DFT results

Formula	Symmetry	System	Method	Remark	Result	expt.
AlSc3O	Pm-3m, No. 221	-	r2SCAN	-	shear modulus 70 GPa; Young modulus 174 GPa	-
Rh3Ni3MgP4	P-6m2, No. 187	-	r2SCAN	-	calculated bandgap 0.00 eV	-
Na3CaFe2(PO4)3	C2/c	-	HSE06, on the structure from r²SCAN+U, of the electrons alone, at long wavelengths	-	refractive index 1.637; birefringence Δn 0.026	-
Ru2PaY2	Fdd2, No. 43	-	r2SCAN	-	logarithmic average phonon frequency ω_log in r2SCAN 9.3 meV; λL (clean limit, r2SCAN) 128 nm; intrinsic coherence length ξ0 16 nm; superconducting gap variation over the Fermi surface (r2SCAN) 32 %; λep⟨(ħω)²⟩ with the r²SCAN functional 142 meV²	-
Hf2YCsO6	P-4, No. 81	-	r²SCAN0	-	electronic contribution to the dielectric constant 2.98; frequency of the lowest Γ-point optical mode 42 cm⁻¹; maximum zone-center phonon frequency with LO-TO splitting 748 cm⁻¹	-
LiVS2	C2/m	-	Boltzmann equation in r²SCAN	-	ratio of coherence conductivity κc to total lattice thermal conductivity κL at 300 K (BTE with the r2SCAN functional) 5.58 %; mean fractional phonon linewidth ⟨Γ/ω⟩ at T = 300 K from r²SCAN 2.8 %	-
ScGaAlN3	Cc	-	r2SCAN	-	shear modulus 80 GPa; Young modulus 210 GPa	-
InAu4Pt2	I4/mmm, No. 139	-	r2SCAN	-	E_f -0.16 eV per atom	-
Re3AlO12	R3, No. 146	(11-20) face	r2SCAN	-	γ_surf 0.29 J m⁻²	-
NbCrO4	C2/m, No. 12	(110) face	r²SCAN+U	-	γ_surf 0.98 J m⁻²	-
Hf3ON3	Pm-3m	-	r²SCAN, from the optical spectrum	-	plasma frequency of the Drude term 5.29 eV	-
HfZrAl6	I4/mmm	-	r2SCAN	-	average volume per atom 17.1 Å³/atom	-
NbNaO3	P-31c, No. 163	-	r²SCANh	-	calculated smallest valence-to-conduction band separation at the same k-point 5.14 eV; bandgap calculated with spin–orbit coupling (SOC) 5.07 eV; crystallographic density Dx 4.20 g/cm3; decomposition energy ΔEd (compound minus competing phases) 45 meV per atom	NbNaO3 (Pbcm): smallest direct gap 4.45 eV (295 K, spectroscopic ellipsometry); NbNaO3 (lueshite, Pbcm): density 4.44 g/cm³; NbNaO3 (perovskite, Pbcm): band gap 3.3 eV
NH4GeBO4	Pna21, No. 33	-	r2SCAN	-	average volume per atom 8.1 Å³/atom	-
MoSrO4	P21/c, No. 14	-	r²SCAN+U	-	r2SCAN+U phonon thermal conductivity in the a direction at 300 K from Boltzmann transport theory 0.97 W/m·K; r2SCAN+U phonon thermal conductivity in the b direction at 300 K from the Boltzmann transport equation 1.03 W/m·K; κph ∥ c (300 K, BTE, r2SCAN with Hubbard U) 1.05 W/m·K; r2SCAN+U Boltzmann-transport lattice thermal conductivity κl along the highest-κ direction at 300 K 1.05 W/m·K; MFP above which phonons contribute half of κL at 300 K from the Boltzmann transport equation with r²SCAN+U 1.7 nm; r2SCAN+U BTE mean phonon thermal conductivity at 300 K neglecting phonon-isotope scattering 1.01 W/m·K	MoSrO4 (I41/a): thermal conductivity 4.2 W/(m K) (in the basal plane, 300 K); MoSrO4 (tetragonal, I41/a): thermal conductivity 4.2 W/(m K) (single crystal, along c, 300 K)
Th2Bi3Te	P4mm	-	r²SCAN+rVV10	-	net magnetization 0.00 Bohr magnetons per atom	-
BeGeP2	Pmma	(001) surface	r2SCAN	-	γ_surf 1.04 J m⁻²	-
NiBaK2O3	P4/mmm, No. 123	-	r²SCAN+U	-	maximum local magnetic moment 1.35 μB; magnetization 0.00 T; magnetic energy difference ΔE = E_other − EFM (lowest-energy other order) -5 meV per magnetic atom	-
Ta3Ru2	Cmmm	-	r²SCAN, harmonic	-	lowest optical phonon frequency ω_opt(Γ) in r2SCAN (< 0 if imaginary) 71 cm⁻¹; max. phonon frequency at q = 0 (r2SCAN, without NAC) 219 cm⁻¹; minimum r2SCAN phonon frequency at cell-doubling zone-boundary points (negative if imaginary) -46 cm⁻¹; r2SCAN imaginary soft-mode frequency (most negative value, 0 if none) -62 cm⁻¹; highest lattice vibrational frequency from the r2SCAN meta-GGA 225 cm⁻¹	-
In4RaSe7	C2/c, No. 15	-	r2SCAN	-	average volume per atom 34.4 Å³/atom	-
Lu2SrH4O2	I4/mmm, No. 139	-	r2SCAN	or more	m*e along the heaviest axis 50 m_e	-
MnRaO3	P63/mmc, No. 194	-	r2SCAN	-	maximum local magnetic moment 2.40 μB; magnetization 0.00 T; magnetic energy difference ΔE = E_other − EFM (lowest-energy other order) -155 meV per magnetic atom	-
LaSr2	P4/nmm, No. 129	(102) face	r2SCAN	-	WF 2.77 eV	-
Hf2Fe4PbSr4Ba4O16Br6	P2/m, No. 10	-	r²SCAN+U	-	E_f -2.66 eV per atom	-
Sn2Ru4TaY	I41/amd, No. 141	temperature: 300	r2SCAN	without scattering by electrons	largest principal value of the r2SCAN BTE lattice thermal conductivity tensor at 300 K 9.38 W/m·K; κL (avg., isotopically pure, 300 K, r2SCAN-BTE) 9.94 W/m·K; r2SCAN-BTE κl ∥ a at 300 K 9.38 W/m·K; BTE-calculated b-direction phonon thermal conductivity κph at 300 K in r2SCAN 9.38 W/m·K; phonon thermal conductivity along the c axis at 300 K from r2SCAN Boltzmann transport calculations 8.71 W/m·K	-
InNi2As	Pmmn, No. 59	spin-orbit: if heavy	phonons alone in r²SCAN, at 300 K	-	intrinsic (phonon-limited) resistivity ρ at 300 K 16.49 μΩ·cm; electron mean free path λ at 300 K (r2SCAN, with any SOC correction) 7.1 nm	-
ZnZr	Pm-3m, No. 221	-	r2SCAN	-	average volume per atom 18.4 Å³/atom	volume 18.56 Å³/atom (diffraction)
HgP2	Pna21, No. 33	temperature: 600, bands: hse06, carriers: holes, doping: 19	strained cells' levels (r²SCAN, without spin-orbit coupling)	-	deformation potential constant for holes 2.0 eV	-
Ag3Mn	Cmmm, No. 65	-	r2SCAN	-	E_f 0.06 eV per atom	-
AlZn2PSe2	Cmc21, No. 36	-	DD-RSH-CAM with spin-orbit coupling	-	calculated difference between the lowest direct and fundamental band gaps (E_dir − Eg) in DD-RSH-CAM 0.00 eV	-
iron pyrite (FeS2)	-	-	DD-r²SCANH	-	DD-r2SCANH minimum direct gap minus fundamental gap 0.06 eV	-
CuCaSF	P4/nmm, No. 129	-	r2SCAN	-	average volume per atom 15.0 Å³/atom	-